Calculated properties

According to optPBE-vdW, monoclinic Ag<sub>2</sub>Al<sub>2</sub>Se<sub>3</sub>S in C2 has an energy of mixing from AgAlSe2 and AgAlS2 in the I-42d structure of 3.138 meV/atom.

At the DFT (r2SCAN) level, Sc6Ga2N in Fm-3m (+1% biaxial strain in the (001) plane) shows a density of 4.113 g/cm³, a mean distance to the nearest neighbour of 2.374 Å, a shortest distance from Ga to its first shell of neighbours of 3.105 Å, a longest distance from Ga to its first shell of neighbours of 3.133 Å and a strain normal to the (001) plane of -0.837 %.

At the hybrid DFT (HSE06) level, hexagonal KAgTe in P-6m2 shows a calculated smallest direct gap of 1.302 eV and a hole mass (harmonic mean over directions) of 0.268 m_e.

According to hybrid DFT (HSE06), Zn4SSeTe2 in R3m (remark: without LO-TO splitting) has a top optical phonon of 305 cm-1.

According to DFT (PBEsol), triclinic Ta<sub>2</sub>AsP<sub>3</sub> in P1 has a volume of 16.1 Å³/atom.

At the r2SCAN+rVV10 level, orthorhombic FrAuS in Cmcm shows a volume of 37.4 Å³/atom.

According to LDA (VWN), tetragonal RbAgSe in P4/nmm (remark: doubtful: the gap is so narrow that the bands may be inverted) has a mean electron mass of 0.08 m_e.

At the DFT (r2SCAN) level, SrAuSb in P-6m2 (-0.8% uniaxial strain along [11-20]) shows a volume of 28.3 Å³/atom. As measured, unstrained SrAuSb (P63/mmc) has a volume of 27.40 Å³/atom (diffraction).